Computed values

Measurements on CoAsS (Pca21) find a volume of 14.51 Å³/atom (diffraction). Calculations on cobalt arsenide sulfide [Pmn21] with DFT (PBEsol) yield a volume of 14.3 Å³/atom.

With DFT (PBEsol), we obtain for a (111)-oriented L12 TiRh3 surface (film thickness 8.8 Å) a surface energy of 2.46 J/m2.

Calculations on a neutral Mg-on-Pd antisite defect (Mg_Pd) (site 1 of 4) in MgPd9Cu2 [P4/mmm] (48 atoms per supercell) with DFT (PBEsol) yield a density of states within about 0.4 eV of the Fermi level of 0.854 states/eV per atom.

Calculations on Si-site Li (Li_Si) (site 5 of 5) in carborundum [P3m1] (1 out of 35) with r2SCAN meta-GGA yield a lattice constant a of 3.085 Å, a lattice constant c of 12.62 Å, a mean distance from the doped site to its 4 nearest neighbours of 2.089 Å and a change in volume per atom of 0.687 %.

Calculations on Al-site Zn (Zn_Al) in Ag5Al [Pmmn] (1 out of 4) with r2SCAN meta-GGA (remark: doubtful: the k-mesh, or the interpolation on it, may be too coarse) yield a lattice constant a of 4.114 Å, a lattice constant b of 8.550 Å and a lattice constant c of 5.748 Å.

Calculations on a (100)-oriented TbIr2B2 surface [Fddd] (film thickness 8.7 Å) with DFT (PBEsol) yield a density of states within about 0.2 eV of the Fermi level of 1.665 states/eV per atom, a spin polarisation near the Fermi level of -86.50 % and a largest spin moment on one atom of 5.834 μB.

Calculations on V3SiGe5 [C2] with PET-MAD-S 1.6 (machine-learned potential) yield a volume of 14.0 Å³/atom.

With r2SCAN+rVV10, we obtain for Se-site S (S_Se) (next to 1 Pb and 5 Sn) in PbSn3Se4 [Cmmm] (1 out of 16) (remark: doubtful: it includes the strain energy of another functional's geometry) a substitution energy of -0.02 eV.

Calculations on Al substituting for Pt in orthorhombic PtSi [Pnma] (1 in 16) with r2SCAN+rVV10 (remark: doubtful) yield a substitution energy of 2.10 eV.

With rSCAN, we obtain for a neutral W monovacancy (V_W) in manganese tungsten oxide [P2/c] (24-atom host supercell, chemical potentials taken from the elemental phases) (remark: doubtful: it includes the strain energy of another functional's geometry) a formation energy of 9.24 eV.

In the lab, undoped BeSe (F-43m) shows a band gap of 4.0 eV. Calculations on Se-site I (I_Se) in beryllium selenide [P4/nmm] (1 out of 16) with DFT-LDA yield a calculated widest gap near the Fermi level of 2.402 eV and a calculated gap between filled and empty levels of 0.000 eV.

With HSE06 hybrid DFT, we obtain for a (001)-oriented Ti6CO2 surface [Pnnm] (film thickness 17.8 Å) a density of states within about 0.2 eV of the Fermi level of 0.421 states/eV per atom.

When Zr5Al3 (phase not stated) is measured, the work function is 3 eV (1550 K, approximate). With HSE06 hybrid DFT, we obtain for a (101)-oriented Zr5Al3 surface [I4/mcm] (film thickness 12.0 Å) a work function of 3.73 eV.

With r2SCAN meta-GGA, we obtain for the (110) surface of PtNi8 [I4/mmm] (10.6 Å film) a mean distance to the nearest neighbour of 2.436 Å, a distance between the film's outermost nuclei of 8.911 Å and a shortest distance between two atoms of 2.403 Å.

Calculations on S-site Sb (Sb_S) in Hg2ZnSTe2 [I-4m2] (1 out of 5) with DFT-LDA yield a calculated gap between filled and empty levels of 0.000 eV.

Calculations on Zn-site In (In_Zn) in Cd3ZnS3Se [Cm] (1 out of 4) with BEEF-vdW (remark: doubtful: it includes the strain energy of another functional's geometry) yield a substitution energy of 0.98 eV.

In experiments on bulk SrZn2P2 (P-3m1), the smallest direct gap is 1.89 eV (powder, diffuse reflectance). With HLE16, we obtain for the (11-20) surface of SrZn2P2 [P-3m1] (8.1 Å film) a calculated smallest direct gap of 2.224 eV.

Calculations on a (11-20)-cut slab of ScVB4 (around 8 angstroms thick, outermost scandium swapped out for yttrium) with DFT (PBEsol) yield a density of states within about 0.2 eV of the Fermi level of 0.308 states/eV per atom.

Calculations on a neutral Al monovacancy (V_Al) (next to 10 Al and 1 Co) in MnCoAl12 [Amm2] (28-atom host supercell, chemical potentials taken from the elemental phases) with r2SCAN-L (remark: doubtful: it includes the strain energy of another functional's geometry) yield a formation energy of 0.20 eV.

With r2SCAN+rVV10, we obtain for a (010)-oriented Zr2CrN3 surface [Immm] (film thickness 9.0 Å) a work function of 2.48 eV.

With PBEsol+DMFT, we obtain for Cr-site Sc (Sc_Cr) in CrMnO4 [Cmcm] (1 out of 6) (remark: not the ground state) a largest lasting moment of a d shell in the paramagnet of 4.482 μB and a largest instantaneous moment of a d shell of 4.545 μB.

With HSE06 hybrid DFT, we obtain for C-site Ge (Ge_C) (site 6 of 6) in Ta2NbSi3C6 [P3m1] (1 out of 24) a density of states within about 0.4 eV of the Fermi level of 0.154 states/eV per atom.

Calculations on a (11-20)-oriented rubidium nickel tribromide surface [P63/mmc] (film thickness 7.2 Å) with r2SCAN meta-GGA (remark: not the ground state) yield a largest spin moment on one atom of 1.549 μB.

With SG4, we obtain for S-site Sb (Sb_S) in Ti2N2S [P63/mmc] (1 out of 6) a density of states within about 0.4 eV of the Fermi level of 0.183 states/eV per atom.